Calculated properties

| Formula | Space group | Functional | Result | experimental value |
|---|---|---|---|---|
| cubic Laves phase LaOs2 | - | r2SCAN | average volume per atom 19.2 A^3/atom | volume = 19.29 Å³/atom (diffraction) |
| inverse spinel nickel gallate | Imma | r²SCAN+U | formation energy from the elements -1.95 eV atom⁻¹ | - |
| HoFe2Ge2 | I4/mmm | r²SCAN+DMFT at 600 K with a fixed double counting, paramagnetic, with an assumed rate for phonons | dc resistivity ρ at T = 600 K (DMFT) 160 μΩ·cm | - |
| cubic In7AlAs8 | F-43m | r2SCAN | bulk elastic modulus 60 GPa | - |